compound  space group  system  method  remark  result  experimental value
CuBi3O6  P2/m  -  DSH  -  theoretical E$_{gap}$ 2.24 eV  -
Sb$_{3}$GaSe$_{3}$STe$_{2}$  No. 8  -  rVV10  -  ρ 5.416 g/cm³; mean nearest-neighbour (NN) spacing 2.700 angstrom; cell length a 19.92 angstrom; unit-cell edge length b 4.154 angstrom; lattice parameter c 7.117 angstrom; ∠(a, c) of the conventional cell 93.09 °  -
Zn$_{5}$S$_{2}$Se$_{3}$  No. 160  -  BLYP+D3  -  cell volume per atom 21.4 Å³/atom  -
TaTiSi  I4/mmm  -  MACE-MPA-0 (machine-learned potential)  without LO-TO splitting  highest phonon wavenumber at q = 0 (without LO–TO splitting) 388 cm^-1  -
RbAlSe2  I4/mcm  -  PBEsol  -  second-order elastic constant C$_{33}$ 88.47 GPa; second-order elastic constant C$_{44}$ 13.56 GPa; Voigt-Reuss-Hill Poisson ratio ν$_{VRH}$ 0.248; longitudinal acoustic velocity (polycrystalline average) 3.336 km s⁻¹; polycrystalline transverse sound velocity 1.931 km s⁻¹; Debye temperature from elastic constants 212.0 K  -
SrBaSe2O8  R-3  -  r²SCAN  -  m$_{e}$* 0.54 m_e  -
Na2PbGeSe4  Cm  +2.25% biaxial strain in the (010) plane  SevenNet-l3i5 (machine-learned potential)  -  lowest optical phonon frequency at Γ (imaginary shown as negative) 36.09 cm^-1  -
Co$_{2}$SbAsS$_{2}$  No. 4  +2% axial strain in the [001] direction  r²SCAN  -  cell volume per atom 15.7 Å³/atom  -
InHBr  No. 71  -  PBEsol  -  static dielectric constant 22.5  -
LiBF$_{4}$  No. 63  -  HSE06  -  formation energy per atom -3.10 eV/atom  LiBF4 (P3121): formation enthalpy = -1876 kJ/mol (298 K)
ZnAlAsTe  No. 160  -  PET-OMat-S (machine-learned potential)  -  second-order elastic constant C$_{44}$ 25.07 GPa; Voigt-Reuss-Hill Poisson ratio ν$_{VRH}$ 0.267; longitudinal acoustic velocity (polycrystalline average) 4.459 km s⁻¹; polycrystalline transverse sound velocity 2.515 km s⁻¹; Debye temperature from elastic constants 280.0 K  -
NiB  No. 62  -  PET-OMAD-S (machine-learned potential)  -  Debye temperature from elastic constants 651.3 K  -
Sn$_{3}$SiO$_{8}$  No. 148  -  LAK  doubtful: it includes the strain energy of another functional's geometry  formation energy per atom -2.00 eV/atom  -
Ti$_{2}$TaNbN$_{4}$  No. 156  -  RPA@r2SCAN  -  formation energy per atom -1.01 eV/atom  -
Re$_{3}$S$_{3}$Se$_{2}$Te  No. 156  -  LDA  -  theoretical E$_{gap}$ 0.00 eV  -
RbCuS  Cmcm  -  MS-PBEl  doubtful  hole effective mass (harmonic mean over directions) 0.928 m_e  -
MgHgO$_{2}$  No. 166  -  PBEsol  -  formation energy per atom -1.60 eV/atom  -
BaSrNb$_{2}$O$_{6}$  No. 225  P = 7.5 GPa  TM  -  theoretical E$_{gap}$ 0.00 eV  -
TaCrSiC$_{3}$  No. 156  same cell size and shape as TaMoSiC$_{3}$  HISS  -  DOS near E$_{F}$ (about ±0.2 eV) 0.194 states/eV per atom; spin polarisation of the electronic states near the Fermi level 22.41 %; max. atomic spin moment m$_{s}$ 2.611 μ_B  -
MgCuInTe3  Cm  -  r²SCAN  -  cell volume per atom 31.5 Å³/atom  -
Ga$_{2}$AlAs$_{3}$  No. 164  -  GFN1-xTB (tight binding)  -  lowest optical phonon frequency at Γ (imaginary shown as negative) 66.43 cm^-1  -
SiPtO4  I41md  -  r2SCAN+rVV10  -  m$_{e}$* 0.55 m_e  -
LaZnPO  R-3m  -  HSE03  without LO-TO splitting  highest phonon wavenumber at q = 0 (without LO–TO splitting) 426 cm^-1  -
MgTeO$_{4}$  No. 82  same cell size and shape as MgSeO$_{4}$  HSE06  -  theoretical smallest valence-to-conduction band gap at the same k-point 5.211 eV  -
Ca2Pd3In  R-3m  -  HSE06  -  formation energy per atom -0.84 eV/atom  -
Sc$_{4}$HfZrCo$_{6}$  No. 139  -  vdW-DF2  -  magnetic moment 0.22 Bohr magnetons per atom  -
ScInAl$_{2}$N$_{4}$  No. 115  P = 10 GPa  r²SCAN  -  lowest optical phonon frequency at Γ (imaginary shown as negative) 112.5 cm^-1; average κ$_{L}$ at 300 K 68.41 W/m-K; 300 K lattice thermal conductivity (LTC) transverse to the c axis 90.78 W/m-K; c-axis lattice thermal conductivity at 300 K 23.68 W/m-K; mean κ$_{lat}$ of the monoisotopic crystal at T = 300 K 68.68 W/m-K  -
Na$_{3}$BrF$_{2}$  No. 164  -  SOGGA11  without LO-TO splitting  highest phonon wavenumber at q = 0 (without LO–TO splitting) 284 cm^-1  -
LaCuZn2Al  Imm2  -  r²SCAN  -  ρ 6.277 g/cm³; mean nearest-neighbour (NN) spacing 2.640 angstrom; cell length a 4.225 angstrom; unit-cell edge length b 4.254 angstrom; lattice parameter c 10.60 angstrom; average of the 5 shortest interatomic distances from the Cu site 2.498 angstrom  -
CaIrCoSi$_{2}$  No. 119  -  r²SCAN  -  cell volume per atom 15.8 Å³/atom  -
BaAg$_{2}$As$_{2}$  No. 139  -  PBEsol  -  cell volume per atom 22.5 Å³/atom  volume = 23.02 Å³/atom (295 K, diffraction)
Ta$_{4}$NbW  No. 12  -  PET-OMAD-S (machine-learned potential)  without LO-TO splitting  highest phonon wavenumber at q = 0 (without LO–TO splitting) 199 cm^-1  -